First-principles data

With PET-MAD-S 1.6 (machine-learned potential), we obtain for zinc silicon nitride (ZnSiN₂) (R3m) a volume of 10.4 Å^3/atom.
With GFN1-xTB (tight binding), we obtain for RhCo3Si4 (R3) (+1.6% biaxial strain in the (0001) plane) a volume of 12.4 Å^3/atom.
Calculations on InBN₂ (Pmmn) with DFT (PBE) yield a volume of 12.0 Å^3/atom.
With r2SCAN meta-GGA, we obtain for VWN₂ (Pmm2) (uniaxial strain ε = -0.8% along [001]) a volume of 9.4 Å^3/atom.
With r2SCAN meta-GGA, we obtain for Cd₂ZnSe₃ (I4̄m2) ((001) biaxial strain, ε = +1%) a volume of 26.9 Å^3/atom.
Calculations on bcc iron with DFT (PBEsol) yield a volume of 10.8 Å^3/atom. Experiment gives it a volume of 11.78 Å³/atom (298 K, diffraction).
Calculations on CdIn₂SiO₆ (P4/mmm) with DFT-LDA yield a volume of 11.4 Å^3/atom.
Calculations on diamond cubic Si (Fd-3m) with LAK yield a volume of 20.4 Å^3/atom. Experimentally, it has a volume of 20.02 Å³/atom (diffraction).
With CHGNet 0.3.0 (machine-learned potential), we obtain for CsKMoF₆ (F4̄3m) a volume of 20.1 Å^3/atom.
Calculations on Ba₂TiSnO₆ (P4/mmm) with rigid-ion Morse (force field) yield a volume of 13.4 Å^3/atom.
Calculations on Sn₂ZrTiO₆ (P4mm) with DFT-LDA yield a volume of 12.9 Å^3/atom.
With PBE+U, we obtain for RbSrVO₃ (Cmce) a volume of 17.9 Å^3/atom.
Calculations on Pd₃AuBiSn (P3m1) with LAK yield a volume of 20.4 Å^3/atom.
Calculations on Ga₃AlP₃As (Cm) ((010) biaxial strain, ε = +1.5%) with MACE-MPA-0 (machine-learned potential) yield a volume of 21.9 Å^3/atom.
With DFT (PBEsol), we obtain for GeSi2 (P3m1) (-1% uniaxial strain along [0001]) a volume of 20.7 Å^3/atom.
With PET-OMat-S (machine-learned potential), we obtain for BaTi3O6 (P4/mmm) a volume of 12.2 Å^3/atom.
Calculations on Hf2ZrNbO8 (Pmm2) (+2% biaxial strain in the (001) plane) with DFT (PBE) yield a volume of 11.5 Å^3/atom.
With r2SCAN meta-GGA, we obtain for MgZn₂Se₃ (Imm2) (uniaxial strain ε = +1.5% along [001]) a volume of 23.9 Å^3/atom.
With DFT (PBEsol), we obtain for Na₄HgP₂ (R3̄m) a volume of 25.9 Å^3/atom. Measurements on it find a volume of 26.32 Å³/atom (diffraction).
With DFT-LDA, we obtain for TaCo₂ (Fd3̄m) (remark: doubtful) a volume of 11.9 Å^3/atom. In the lab, it shows a volume of 12.59 Å³/atom (diffraction).
With DFT (PBE), we obtain for CdZn₃S₂Se₂ (P3m1) ((0001) biaxial strain, ε = -3.6%) a volume of 22.1 Å^3/atom.
Calculations on SrAl₂TiO₆ (I4̄2m) with DFT (PBEsol) yield a volume of 9.9 Å^3/atom.
With PW91, we obtain for MnPdCoPt5 (Pmm2) a volume of 14.9 Å^3/atom.
Calculations on SnMoCl4 (P2/m) with rev-vdW-DF2 yield a volume of 23.7 Å^3/atom.
With DFT (PBE), we obtain for Ba₂RuTaO₆ (P4/mmm) a volume of 13.6 Å^3/atom.
With BKS (force field), we obtain for SiO2 (I41/amd) (-2.4% uniaxial strain along [100]) a volume of 8.1 Å^3/atom. When unstrained SiO2 (P3221) is measured, the volume is 12.54 Å³/atom (diffraction).
Calculations on ZrMoP (P-62m) (+0.8% biaxial strain in the (0001) plane) with CHGNet 0.3.0 (machine-learned potential) yield a volume of 16.2 Å^3/atom.
With PBE+SOC, we obtain for wurtzite cadmium telluride (P6₃mc) a volume of 35.9 Å^3/atom. Experimentally, CdTe (F-43m) has a volume of 34.01 Å³/atom (diffraction).
Calculations on L11 PdPt with DFT (PBEsol) yield a volume of 14.7 Å^3/atom.
Calculations on Sn₃Si₅ (R3m) ((0001) biaxial strain, ε = +2.4%) with MACE-MPA-0 (machine-learned potential) yield a volume of 26.5 Å^3/atom.
With PBE+D3(BJ), we obtain for AlB₃N₂P₂ (Imm2) a volume of 14.0 Å^3/atom.
Calculations on InAlO3 (R3) with DFT (PBEsol) yield a volume of 10.9 Å^3/atom.